DFT results

| crystal | symmetry | method | remark | E_f [eV atom⁻¹] | measured |
|---|---|---|---|---|---|
| Al4PAsSb2 | Pmm2 | r²SCAN+D3(BJ) | - | -0.40 | - |
| ilmenite-type LiNbO3 | R-3 | LDA | doubtful: it includes the strain energy of another functional's geometry | -2.87 | LiNbO3 (rhombohedral, R3c): formation enthalpy = -1342 kJ/mol (powder, 298 K, oxide melt solution calorimetry with thermochemical cycle) |
| SnNi4Lu | Cmmm, No. 65 | PBEsol | - | -0.39 | - |
| LaLuS3 | Cmcm | r2SCAN | - | -2.48 | - |
| SnZrNbSe6 | R3, No. 146 | BEEF-vdW | - | -0.78 | - |
| Pb3MgSnTe5 | R3m | r2SCAN | - | -0.54 | - |
| Ga3AlCr | R-3m, No. 166 | SCAN | - | -0.08 | - |
| AuSr2P | Fm-3m, No. 225 | r2SCAN | - | -1.04 | - |
| ordered Zn0.25Cd0.75As2 | P-3m1, No. 164 | LDA | - | 0.10 | - |
| Ga2RhAl3 | Immm, No. 71 | r²SCAN+rVV10 | - | -0.28 | - |
| HgZnMgO3 | P2/m, No. 10 | GAM | - | -1.12 | - |
| SrP | P-6m2, No. 187 | WC | doubtful: it includes the strain energy of another functional's geometry | -1.04 | - |
| HgGa4P4Se | R3m | optB86b-vdW | doubtful: it includes the strain energy of another functional's geometry | -0.33 | - |
| Zr2N2Se | P-3m1, No. 164 | WC | doubtful: it includes the strain energy of another functional's geometry | -1.75 | - |
| cesium hexabromohafnate | R-3m, No. 166 | GAM | - | -1.64 | Cs2HfBr6 (Fm-3m): formation enthalpy = -1793 kJ/mol (298 K) |
| ordered InAs0.4P0.6 | R3m, No. 160 | optB86b-vdW | doubtful: it includes the strain energy of another functional's geometry | -0.18 | - |
| LuAg2In | Fm-3m | r2SCAN | - | -0.35 | - |
| Li2K2SeTe | P4mm, No. 99 | HSE06 | - | -1.26 | - |
| CuInY | I4mm, No. 107 | LDA | - | -0.28 | - |
| ZnCdTi4O10 | Amm2 | SevenNet-0 (machine-learned potential) | - | -2.58 | - |
| W2HfN | Cmmm, No. 65 | PBEsol | - | -0.40 | - |
| PtPd3 | Cmmm | HSE06 | doubtful: it includes the strain energy of another functional's geometry | -0.02 | - |
| Ta2NbVN4 | P4mm | r2SCAN | not the ground state; doubtful | -1.10 | - |
| GaAlIn2As2Sb2 | Pm, No. 6 | LDA | - | -0.19 | - |